## monoclinic Li2Mn3GeO8 (No. 12)
HSE06 hybrid DFT results
calculated band gap: 2.13 eV

## orthorhombic Ba4AgO (No. 63)
HSE06 hybrid DFT results
calculated band gap: 0.00 eV

## hexagonal Cs2Mo3O9(SeO3) (No. 173)
HSE06 hybrid DFT results
calculated band gap: 3.80 eV

## monoclinic Cr3MoSe8 (No. 6)
HSE06 hybrid DFT results
calculated band gap: 0.00 eV

## triclinic FrNp2O6 (No. 2)
HSE06 hybrid DFT results
calculated band gap: 3.04 eV

## monoclinic KTlO (No. 12)
HSE06 hybrid DFT results
calculated band gap: 1.86 eV

## K6ZnS4 (P63mc)
HSE06 hybrid DFT results
calculated band gap: 2.99 eV

## CaRh3O4 (Pm-3n)
HSE06 hybrid DFT results
calculated band gap: 0.00 eV

## rhombohedral AgBiSe2 (No. 166)
HSE06 hybrid DFT results
calculated band gap: 1.67 eV
measured: AgBiSe2 (P-3m1): band gap = 0.6 eV (at an unstated temperature)

## RbSnPSe4 (P21/m)
r2SCAN+rVV10 results
calculated band gap: 1.45 eV

## Hf3Nb2In3 (Immm)
r2SCAN meta-GGA results
calculated band gap: 0.00 eV

## tetragonal Ti2CrGa (No. 123)
r2SCAN meta-GGA results
calculated band gap: 0.00 eV